{"compound": "CoNi2Si6", "space_group": "I4/mmm", "method": "GGA-PBE", "computed electronic band gap [eV]": 0.00}
{"compound": "fluorite CdF2", "space_group": "Fm-3m", "system": "ε_biax = -3.6% in the (001) plane", "method": "HSE06@PBE", "computed electronic band gap [eV]": 5.18, "measured": "unstrained CdF2 (cubic fluorite, Fm-3m): band gap 8.0 eV"}
{"compound": "TiWO5", "space_group": "I4mm", "system": "in the unit cell of SnWO5", "method": "HSE", "computed electronic band gap [eV]": 1.88}
{"compound": "ordered Ge0.5Si2.5N4", "space_group": "I-4", "method": "HSE06@PBE", "computed electronic band gap [eV]": 5.15}
{"compound": "CSn2N4", "space_group": "Pm", "method": "GGA-PBEsol", "computed electronic band gap [eV]": 0.19}
{"compound": "SnCdO2", "space_group": "Cm", "method": "PBE0@PBE", "computed electronic band gap [eV]": 1.87}
{"compound": "CsSnBr3", "space_group": "Pm-3m", "system": "in the unit cell of CsSnI3", "method": "HSE06@PBE", "computed electronic band gap [eV]": 1.79}
{"compound": "MgTi11Si8", "space_group": "P4/m", "system": "+1.6% biaxial strain in (001), no Poisson relaxation", "method": "r²SCAN", "computed electronic band gap [eV]": 0.00}
{"compound": "ordered Cd0.5Hg0.5S0.5Te0.25Se0.25", "space_group": "Pm", "system": "uniaxially strained by +2.4% along [001]", "method": "HSE", "remark": "doubtful: the step to a band edge, which was taken from another method's bands, may not hold here", "computed electronic band gap [eV]": 0.00}
{"compound": "YLaTa2O8", "space_group": "C2", "method": "r2SCAN+rVV10", "computed electronic band gap [eV]": 4.49}
{"compound": "ordered Sc0.5Al0.5N", "space_group": "R-3m", "method": "DFT-LDA", "computed electronic band gap [eV]": 0.64}
{"compound": "In2AlP3", "space_group": "P3m1", "method": "GGA-PBE", "computed electronic band gap [eV]": 1.04}
{"compound": "CaZrPd4Sb2", "space_group": "R-3m", "system": "at 2 GPa", "method": "GGA-PBEsol", "computed electronic band gap [eV]": 0.00}
{"compound": "PbSnO3", "space_group": "P4mm", "method": "GW (G0W0 from PBE)", "computed electronic band gap [eV]": 2.59, "measured": "PbSnO3 (Fd-3m): band gap 2.8 eV (powder, UV-vis diffuse reflectance)"}
{"compound": "AlZr2NbO8", "space_group": "I-4", "method": "r²SCAN", "computed electronic band gap [eV]": 3.39}
{"compound": "Al3BN4", "space_group": "P3m1", "method": "HSE06@PBE", "computed electronic band gap [eV]": 5.96}